Task: estimate the DFT-r2SCAN result for CaSO4 (No. 187).
Answer: magnetic moment 0.0 μB/atom

Q: What does r2SCAN+rVV10 give for Sr3Mg3P4 (No. 36)?
A: The magnetic moment is 0.0 μB/atom.

Task: estimate the r2SCAN+rVV10 result for PtGeS (No. 29).
Answer: magnetic moment 0.0 μB/atom

Task: estimate the r2SCAN+rVV10 result for CaCrCl4 (No. 140).
Answer: magnetic moment 0.0 μB/atom

Task: estimate the DFT-r2SCAN result for U2Os2C (No. 47).
Answer: magnetic moment 0.0 μB/atom

Q: What does r2SCAN+rVV10 give for Y2PF2 (No. 166)?
A: The magnetic moment is 0.0 μB/atom.

Task: estimate the DFT-r2SCAN result for MnFeO3 (No. 9) (remark: the magnetic order is undecided).
Answer: magnetic moment 0.0 μB/atom

Q: What does r2SCAN+rVV10 give for 15R-ZnS?
A: The magnetic moment is 0.0 μB/atom.

Task: estimate the r2SCAN+rVV10 result for TlS (Immm).
Answer: magnetic moment 0.0 μB/atom

Q: What does r2SCAN+rVV10 give for CdAl4Sb4S (R3m)?
A: The magnetic moment is 0.0 μB/atom.

Task: estimate the r2SCAN+rVV10 result for Be2NI (P-421m).
Answer: magnetic moment 0.0 μB/atom

Q: What does DFT-r2SCAN give for Eu3Cu2P3 (No. 166)?
A: The magnetic moment is 2.5 μB/atom.

Q: What does r2SCAN+rVV10 give for RbAuO (No. 139)?
A: The magnetic moment is 0.0 μB/atom.

Task: estimate the r2SCAN+rVV10 result for tavorite-type Fe(SO4)(OH).
Answer: magnetic moment 0.0 μB/atom

Task: estimate the DFT-r2SCAN result for BaZn2Sb2 (No. 62).
Answer: magnetic moment 0.0 μB/atom

Q: What does HSEsol give for AlSi4C4N (P3m1)?
A: The magnetic moment is 0.0 μB/atom.

Task: estimate the DFT-PBE result for double perovskite Ba2FeMoO6 (No. 225).
Answer: magnetic moment 0.4 μB/atom
In experiments on it, the saturation moment per atom is 0.39 μB (powder, 5 K, SQUID magnetometry at 5 T).

Q: What does DFT-r2SCAN give for Pr2O2Se (P-3m1) (remark: 4f moments left out)?
A: The magnetic moment is 0.0 μB/atom.

Q: What does DFT-PBEsol give for Co3ZnH (No. 123)?
A: The magnetic moment is 0.0 μB/atom.

Task: estimate the DFT-r2SCAN result for Ba2RuO3(BO3) (No. 113).
Answer: magnetic moment 0.0 μB/atom

Q: What does DFT-PBE give for Zr6NiTe2 (P-62m)?
A: The magnetic moment is 0.0 μB/atom.

Q: What does DFT-r2SCAN give for Sc2FeAlSi (No. 26)?
A: The magnetic moment is 0.3 μB/atom.

Task: estimate the r2SCAN+rVV10 result for FrCs4AgBi2 (No. 166).
Answer: magnetic moment 0.0 μB/atom

Q: What does DFT-r2SCAN give for Fe3Pt (No. 225)?
A: The magnetic moment is 2.3 μB/atom.
In the lab, Fe3Pt (Cu3Au (L1_2) type, ordered, Pm-3m) shows a saturation moment per atom of 2.2 μB (extrapolated to 0 K, magnetization).